First-principles data

| Compound | Symmetry | Functional | Remark | Result | experiment |
|---|---|---|---|---|---|
| BiVO4 | C2/m | PBEsol | without LO-TO splitting | highest zone-center phonon frequency 897 cm⁻¹ | BiVO4 (monoclinic scheelite (clinobisvanite), C2/c): highest zone-centre phonon 826 cm⁻¹ (powder, Raman spectroscopy) |
| Ta2MoN3 | R32, #155 | r2SCAN | - | lattice constant a 5.058 Å; lattice constant c 8.567 Å; density 13.12 g/cm³; mean distance to the nearest neighbour 2.201 Å | - |